First-principles data

Task: estimate the r2SCAN result for AgMnSn6O16 in Pmmm.
Answer: shear elastic modulus 84 GPa and elastic modulus 222 GPa

Task: estimate the r2SCAN result for tetragonal Dy₃Sc₂Ga₃O₁₂ (dysprosium scandium gallium oxide) in I4₁/acd.
Answer: shear elastic modulus 75 GPa and elastic modulus 195 GPa

Q: What does r2SCAN give for orthorhombic CsSc₃O₅ (cesium scandium oxide) in Pmmm?
A: The shear elastic modulus is 43 GPa and the elastic modulus is 111 GPa.

Q: What does r²SCAN+rVV10 give for In4AsP3 in I-42m?
A: The shear elastic modulus is 32 GPa and the elastic modulus is 84 GPa.

Q: What does r²SCAN+U give for triclinic UCoSrBaO₆ in P1̄?
A: The shear elastic modulus is 43 GPa and the elastic modulus is 116 GPa.

Q: What does r2SCAN give for rhombohedral CaTiO₃ (calcium titanate) in R3c?
A: The shear elastic modulus is 79 GPa and the elastic modulus is 201 GPa.
When CaTiO3 (Pnma) is measured, the shear modulus is 106 GPa (ultrasonic interferometry).

Q: What does r²SCAN+rVV10 give for La12CoNi9Ir2Al12 in Pm?
A: The shear elastic modulus is 33 GPa and the elastic modulus is 87 GPa.

Q: What does r²SCAN+U give for orthorhombic BeNiAl₄O₈ (beryllium nickel aluminum oxide) in Cmc2₁?
A: The shear elastic modulus is 139 GPa and the elastic modulus is 348 GPa.